Computed values

Formula	Symmetry	Case	Method	Remark	Result	expt.
hexagonal VTaN<sub>2</sub>	P-6m2	-	optB86b-vdW	without LO-TO splitting	highest zone-center phonon frequency 676 cm-1	-
Rb3VO8	I-42m	-	LDA	doubtful	hole mass (harmonic mean over directions) 3.562 m_e	-
tetragonal Nb<sub>3</sub>Ta	P4/mmm	in the TaMo<sub>3</sub> lattice	PBE	-	density of states within about 0.2 eV of the Fermi level 1.294 states/eV per atom; mean Fermi velocity 5.218 10⁵ m/s	-
trigonal Mg<sub>2</sub>SrN<sub>2</sub>	P-3m1	in the CaMg<sub>2</sub>N<sub>2</sub> lattice	PBEsol	-	computed smallest direct gap 2.360 eV	-
tetragonal W<sub>2</sub>MoTa	P4/mmm	-	vdW-DF-cx	-	formation energy -0.09 eV/atom	-
zinc-blende ZnS	F-43m	+1.5% uniaxial strain along [111]	PBEsol	-	lattice constant a 5.368 Å; density 4.184 g/cm³; mean distance to the nearest neighbour 2.322 Å; shortest distance from Zn to its first shell of neighbours 2.322 Å; longest distance from Zn to its first shell of neighbours 2.332 Å	unstrained ZnS (F-43m): a = 5.41 Å (quoted from Landolt-Börnstein); unstrained ZnS (cubic (-43m), F-43m): density 4.087 g/cm³ (single crystal)
hexagonal ScY<sub>3</sub>B<sub>8</sub>	P6/mmm	-	PBEsol	-	volume 11.4 Å³/atom	-
tetragonal MoRuTi<sub>2</sub>	P4/mmm	-	r2SCAN	-	elastic constant C13 129.4 GPa; elastic constant C33 334.5 GPa; elastic constant C44 72.06 GPa; Poisson's ratio (Hill average) 0.327; longitudinal speed of sound in a polycrystal 6.188 km/s; transverse speed of sound in a polycrystal 3.135 km/s	-
tetragonal NbAs (niobium arsenide)	I4<sub>1</sub>md	in the NbP lattice	PBEsol	-	mean distance to the nearest neighbour 2.521 Å; mean distance from the As site to its 6 nearest neighbours 2.522 Å	-
Cu2AgSn	P-6m2	-	r2SCAN	-	density of states within about 0.2 eV of the Fermi level 0.418 states/eV per atom; mean Fermi velocity 9.162 10⁵ m/s; Drude plasma energy (mean over directions) 8.199 eV; Drude plasma energy (in the basal plane) 8.236 eV; Drude plasma energy (along c) 8.125 eV; resistivity times mean free path, ρλ (mean over directions) 7.975 10⁻¹⁶ Ω m²	-
rhombohedral Al<sub>2</sub>ScInN<sub>4</sub>	R-3m	-	PBE	-	hole mass (harmonic mean over directions) 0.683 m_e	-
trigonal InBP<sub>2</sub>	P3m1	-	PBE	-	formation energy 0.15 eV/atom	-